Calculated properties

## MoF3 (R-3c)
r2SCAN+U results
heat of formation: -2.79 eV atom⁻¹

## rhombohedral Zr3MoC4 (R-3m)
r2SCAN meta-GGA results
bulk elastic modulus: 258 GPa

## orthorhombic ScCo2B2 (Imm2)
r2SCAN meta-GGA results
mass per unit volume: 6.00 g/cm3
energy above the convex hull of competing phases: 194 meV atom⁻¹
cohesive energy: 5.52 eV atom⁻¹
N(EF): 0.31 per eV per atom

## tetragonal In2AsSe (P4/mmm)
linear response in r2SCAN results
electron-phonon coupling constant: 0.38

## ScRe2B4 (Immm)
r2SCAN, with independent particles results
thin-film extinction coefficient (k) at λ = 193 nm: 2.03
optical constant n of the film at a wavelength of 193 nm: 1.93
thickness for OD 3 at 193 nm: 52 nm

## Ta2V4O9 (P-1)
r2SCAN+U with independent particles and r2SCAN+U's gap results
difference in optical absorption threshold between polarizations: 0.30 eV
ion-clamped dielectric constant within the independent-particle approximation (IPA): 7.08
optical absorption coefficient α at 589 nm: 22.93 per μm
maximum theoretical power conversion efficiency (PCE) of a solar absorber layer 50 nm thick: 17.4 %

## cubic antiperovskite Ti3TlN (110) surface
DFT-LDA results
electron work function: 3.97 eV

## tetragonal MgNi (110) surface (P4/mmm), no spin
r2SCAN meta-GGA results
electron work function: 3.91 eV

## orthorhombic TiV2O6 (Amm2)
r2SCAN+U results
bulk elastic modulus: 229 GPa

## orthorhombic TaVSi (Pnma)
r2SCAN meta-GGA results
ρ(300 K): 25.3 micro-ohm cm

## LuVIr2SbAs (P-4m2), temperature: 300
r2SCAN meta-GGA results
lattice thermal conductivity along [001] at 300 K obtained by solving the BTE with r2SCAN force constants: 9.26 W/(m·K)

## TaW2TcS8 (Cmcm)
HSE06+D3 results
magnetic moment per atom: 0.00 μ_B/atom

## Cs2SbAs (P212121)
r2SCAN+rVV10 results
heat of formation: -0.60 eV atom⁻¹

## orthorhombic CuHg2AlTe4 (P222_1)
HSE06 hybrid DFT results
heat of formation: -0.38 eV atom⁻¹

## Co3NiSi8 (Pm-3m)
isotropic Eliashberg theory in r2SCAN results
superconducting Tc within the isotropic approximation to Eliashberg theory: 0.0 K

## triclinic OsN3F2 (P-1)
r2SCAN+rVV10 results
mean atomic volume: 15.0 Å3/atom

## tetragonal CrGeMoO6 (P4_2nm)
r2SCAN+U results
shear modulus μ: 130 GPa
Young's modulus of elasticity: 332 GPa

## cubic MgAl2S4 (Fd-3m)
r2SCAN meta-GGA results
calculated energy band gap: 3.00 eV
observed: MgAl2S4 (Pnma): optical gap 4.33 eV (at 13 K, by optical absorption, on a single crystal)

## CsIn2SbAs (Pmmn)
phonons alone in PBEsol, at 300 K results
electron mean free path at 300 K: 9.4 nm

## monoclinic V2O4F (C2/m)
r2SCAN+U+rVV10 results
heat of formation: -2.34 eV atom⁻¹

## orthorhombic AgAsS (Pnma)
HSE06 hybrid DFT results
mean atomic volume: 23.7 Å3/atom

## hexagonal Ba3PdSi5 (P-62m)
r2SCAN+rVV10 results
heat of formation: -0.63 eV atom⁻¹

## trigonal Sr6V5MoO18 (P-3m1)
r2SCAN meta-GGA results
remark: the magnetic order is undecided
largest local moment: 1.05 μB
saturation magnetisation μ_0M_s: 0.02 T
magnitude of the spin polarisation P at the Fermi energy: 12 %

## Be2SiS4 (I-42m), temperature: 300
Boltzmann equation in PET-MAD, on a structure that the potential relaxed and DFT didn't results
coherence fraction κC/κL at 300 K (MLIP, BTE): 0.39 %
fractional four-phonon scattering rate Γ4/Γ_tot of heat-carrying phonons at 300 K from the Boltzmann transport equation (BTE) using an ML interatomic potential: 4.1 %
phonon mean free path at which the normalized cumulative κL reaches 0.5 (BTE with an MLFF, T = 300 K): 120.4 nm
phonon thermal conductivity along a at 300 K from the BTE with MLIP force constants: 32.27 W/(m·K)
MLIP-based phonon thermal conductivity in the b direction at 300 K from Boltzmann transport theory: 32.27 W/(m·K)
lattice thermal conductivity κL in the c direction at 300 K from the phonon BTE with a machine learning interatomic potential: 47.53 W/(m·K)